1. LiYHfZrO6 [I-4]: SevenNet-l3i5 (machine-learned potential) mean atomic volume 13.2 A^3/atom
2. In2Sc5N7 [I4/mmm], +2% biaxial strain parallel to (110), zero out-of-plane strain: PBE average nearest-neighbor distance 2.271 Å, distance from indium to the closest atom in its first coordination shell 2.283 Å, largest In–ligand distance in the first coordination shell 2.432 Å
3. bcc niobium metal: MEAM (force field) mean atomic volume 18.0 A^3/atom [experiment: volume 18.56 Å³/atom (diffraction)]
4. CsGaS2-mC16 [C2/c], -0.5% uniaxial strain along [010]: PBE largest S–ligand distance in the first coordination shell 2.326 Å, average Poisson strain 0.134 %
5. In3PSb2 [I-4m2], biaxially strained by +1.5% in the (001) plane: PET-MAD-S 1.6 (machine-learned potential) lowest Γ-point phonon frequency excluding acoustic modes (imaginary reported as negative) 40.57 1/cm
6. TcN [P63/mmc]: PBEsol DOS within ~0.2 eV of EF 0.590 states/eV per atom, average electron speed at the Fermi level 5.815 10⁵ m/s
7. Al2In4B2Sb3As5 [C2]: HSE06 theoretical energy gap 0.56 eV
8. NiCoNb2Si2 [R-3m]: PBEsol (remark: doubtful) DOS within ~0.2 eV of EF 0.506 states/eV per atom
9. ZrTa2N3 [I4/mmm]: r2SCAN theoretical energy gap 0.00 eV
10. CuPt-ordered GaInAs2, biaxially strained by +0.5% in the (0001) plane: PET-OMAD-S (machine-learned potential) lowest Γ-point phonon frequency excluding acoustic modes (imaginary reported as negative) 44.93 1/cm
11. ZrHfO4 [P-4m2], -2% biaxial strain in the (001) plane: PBEsol strain energy 17.33 meV per atom, mean in-plane stress σ∥ (positive = tensile) -12.62 GPa
12. AlGa2Mn [Fm-3m], in the unit cell of MnPt2Al: revPBE DOS within ~0.2 eV of EF 0.700 states/eV per atom, average electron speed at the Fermi level 5.055 10⁵ m/s, degree of spin polarisation around EF -39.46 %, largest single-site spin moment (m_max) 3.249 μ_B
13. B2 nickel titanium: WC DOS within ~0.2 eV of EF 1.346 states/eV per atom, average electron speed at the Fermi level 3.509 10⁵ m/s
14. tetragonal SrSnO3 [I4/mcm]: rigid-ion Morse (force field) mean atomic volume 13.4 A^3/atom [experiment: SrSnO3 (Pnma): volume 13.07 Å³/atom (diffraction)]
15. SiGe [I-4m2]: r2SCAN+rVV10 DOS within ~0.2 eV of EF 0.347 states/eV per atom, average electron speed at the Fermi level 13.68 10⁵ m/s
16. In3YN4 [C2/m]: PBE theoretical direct gap Eg,dir 0.696 eV
17. CdSiN2 [R3m], on the lattice of ZnSiN2: PBEsol lowest Γ-point phonon frequency excluding acoustic modes (imaginary reported as negative) 47.87 1/cm
18. AlB3N2As2 [R3m]: LDA (remark: doubtful: it includes the strain energy of another functional's geometry) heat of formation -0.51 eV atom⁻¹
19. ScCrF5 [Immm]: PBEsol largest single-site spin moment (m_max) 3.471 μ_B
20. tungsten disulphide (WS2), isolated sheet: r2SCAN EA 4.03 eV
21. NiCoRuSi6 [Imm2]: PBE mean atomic volume 13.7 A^3/atom
22. Ta2Y5LaO14 [C2/m]: SevenNet-l3i5 (machine-learned potential) mean atomic volume 13.7 A^3/atom
23. Ta2O5 [Pmm2], +1% biaxial strain in the (001) plane: SevenNet-0 (machine-learned potential) (remark: doubtful) strain energy 3.538 meV per atom, mean in-plane stress σ∥ (positive = tensile) 4.347 GPa
24. wolframite-type scandium niobate [P2/c]: r2SCAN mean atomic volume 11.7 A^3/atom
25. ZrSeS [P3m1]: r2SCAN+D3(BJ) directionally averaged hole effective mass (harmonic mean) 0.345 m_e
26. Zr3HfO8 [Pmm2], +2% strain applied along the [010] axis: PET-MAD-S 1.6 (machine-learned potential) mean atomic volume 11.3 A^3/atom
27. delta-tantalum mononitride: PBE calculated density 14.99 g cm⁻³, average nearest-neighbor distance 2.210 Å, unit-cell edge length a 4.421 Å, average nearest-neighbor distance at the 6-coordinate Ta site 2.210 Å [experiment: density 15.6 g/cm³ (δ, fcc), a = 4.336 Å (δ, NaCl type, 298 K)]
28. Ga4PAs3 [P3m1]: PBE calculated density 4.829 g cm⁻³, average nearest-neighbor distance 2.447 Å, unit-cell edge length a 4.010 Å, lattice parameter c 13.20 Å, average nearest-neighbor distance at the 4-coordinate Ga site 2.462 Å
29. MnPd2Co2 [R3m], biaxially strained by +2.4% in the (0001) plane: PET-OMat-S (machine-learned potential) strain energy 11.68 meV per atom, mean in-plane stress σ∥ (positive = tensile) 5.715 GPa
30. Ag2AuSn [Fm-3m]: SevenNet-0 (machine-learned potential) mean atomic volume 19.7 A^3/atom
31. Zn3TeO6 [R3]: SevenNet-l3i5 (machine-learned potential) lowest Γ-point phonon frequency excluding acoustic modes (imaginary reported as negative) 91.06 1/cm
32. AlAuSSe [P3m1]: r2SCAN theoretical energy gap 0.00 eV